Computed values

When the (101) surface of orthorhombic BaCdO2 (Pnma) is calculated with r2SCAN+rVV10, the IP is 3.1 eV. We ran r2SCAN+U+rVV10 on rhombohedral Rb2Mn3Br8 (R-3m) and found that its r²SCAN+U fraction of the positive part of CTE(300 K) compensated by modes with γi < 0 is 1 %, its fully quasiharmonic direction-averaged coefficient of linear thermal expansion at 300 K (r²SCAN+U) is 23.9 10⁻⁶/K and its Young's modulus × (mean linear CTE at 300 K, r2SCAN+U+vdW)² is 10.5 J/(m³ K²). When the (10-10) surface of Zn2Zr3O8 (P63mc) is calculated with r2SCAN, the surface energy per unit area is 1.2 J/m². We ran phonons alone in r2SCAN, at 300 K on tetragonal Zr2TcIn (P4/mmm) and found that its r2SCAN electron mean free path at 300 K, including any spin-orbit correction is 12.2 nm and its intrinsic (phonon-limited) resistivity ρe-ph at T = 300 K (r²SCAN plus SOC correction, if any) is 31.85 μΩ cm. We ran r2SCAN+rVV10 on BeIn2Te4 (I-4) and found that its cell volume per atom is 32 Å³ per atom. When the (10-14) surface of rhombohedral AlVO3 (R-3) is calculated with r2SCAN, the surface energy per unit area is 1.7 J/m². When perovskite YMnO3 is calculated with r2SCAN, the cell volume per atom is 11 Å³ per atom. In the lab, YMnO3 (P63cm) shows a volume of 12.37 Å³/atom (180 K, diffraction). When rhombohedral MgSb2Te4 (R-3m) is calculated with HSE06, on the structure from r2SCAN+rVV10, of the electrons alone, at long wavelengths, the birefringence at the HSE06 level is 0.949 and the refractive index n (HSE06) is 4.110. We ran r2SCAN on NiAs-type AlP (P63/mmc) and found that its √⟨v_F²⟩ is 7.80 10⁵ m/s, its ωp,a is 2.75 eV, its plasma frequency along the b axis is 2.75 eV and its ħω_p,c is 3.70 eV. When Y3Ge6N11 (P4bm) is calculated with an independent-particle absorption spectrum (r2SCAN, shifted to HSE06's gap), the theoretical absorption onset offset E_onset − Eg is 0.28 eV, the refractive-index anisotropy at 589 nm is 0.016 and the 589 nm refractive index is 2.30. We ran r2SCAN with the gap of HSE06, with independent particles on RbAlSiO4 (Pna21) and found that its optical constant k of the film at 365 nm is 0.00 and its real part of the film's complex refractive index at 365 nm is 1.56. When triclinic HfZr4C4 (P-1) is calculated with r2SCAN, the G is 140 GPa and the tensile modulus is 337 GPa. When trigonal LiSbTeO6 (P-31c) is calculated with r2SCAN, the K0 is 73 GPa. When trigonal Li3TbP2 (P-3m1) is calculated with HSE06 (remark: 4f levels left out), the theoretical band gap Eg is 0.7 eV. When Sr4Mn3O10 (Cmce) is calculated with r2SCAN+U (remark: without scattering by spins), the lattice thermal conductivity along the a axis at 300 K from the Boltzmann transport equation with r2SCAN+U is 2.64 W m-1 K-1, the r2SCAN+U phonon thermal conductivity in the b direction at 300 K from the Boltzmann transport equation is 1.35 W m-1 K-1, the κph ∥ c (300 K, BTE, r2SCAN with Hubbard U) is 2.02 W m-1 K-1, the lattice thermal conductivity along the most conductive direction at 300 K (BTE, r2SCAN+U) is 2.64 W m-1 K-1 and the r2SCAN+U BTE mean phonon thermal conductivity at 300 K neglecting phonon-isotope scattering is 2.01 W m-1 K-1. When tetragonal Cu2GaAlTe4 (I-4) is calculated with HSE06, the theoretical Eg^dir is 1.68 eV, the density is 5.51 g/cc and the energy relative to competing phases is 0 meV/atom. In experiments on Cu2GaAlTe4 (alloy, I-42d), the band gap is 1.65 eV (film, optical absorption).